Computed values

compound & space group & system & method & remark & volume per atom [A^3/atom] & experimental value \\
\hline
Ag2BiTlSe4 & C2/m & - & r2SCAN & - & 24.0 & - \\
Lu$_{2}$SiSe & #166 & - & HSEsol+SOC & - & 22.5 & - \\
α-NbPd$_{3}$ & - & - & PBEsol & - & 15.0 & volume = 15.01 Å³/atom (diffraction) \\
Y$_{2}$Pd$_{5}$PtSi & #8 & - & r2SCAN & - & 17.5 & - \\
SnZrHfO6 & #107 & - & MACE-MPA-0 (machine-learned potential) & - & 11.2 & - \\
CrV$_{2}$CN$_{2}$ & #69 & - & r2SCAN & doubtful & 8.9 & - \\
WNi$_{7}$ & #225 & - & TM & doubtful & 11.1 & - \\
ordered Ga$_{0.625}$Al$_{0.375}$As & #8 & at 2 GPa & PBEsol & - & 22.4 & - \\